We ran PW91 on CoPd (R-3m) and found that its DOS within ~0.2 eV of E_F is 1.179 states/eV per atom, its average v_F is 3.334 10⁵ m/s, its spin polarisation of the electronic states near the Fermi level is -76.30 %, its maximum spin magnetic moment on a single atom is 1.881 μ_B and its relative energy E_rel (reference: P-6m2 structure) is 4.71 meV atom⁻¹. Measurements on CoPd (alloy, Fm-3m) find an ordered moment of 2 μB (for Co, neutron diffuse scattering).
We ran DFT-PBE on hexagonal close-packed lithium (-2% uniaxial deformation along [11-20]) (remark: doubtful) and found that its lowest Γ-point phonon frequency excluding acoustic modes (imaginary reported as negative) is 104.6 1/cm.
When IrPdSi2 (Pmn21) is calculated with DFT-r2SCAN, the longest Ir bond length in the first coordination shell is 2.985 Å.
When BiSbS3 (R3m) is calculated with PBE+D3(BJ), the arithmetic mean of the Voigt and Reuss shear moduli is 24.86 GPa, the Young's modulus (Voigt–Reuss–Hill average) is 61.26 GPa, the C11 is 97.99 GPa, the C12 is 27.51 GPa and the C13 is 21.24 GPa.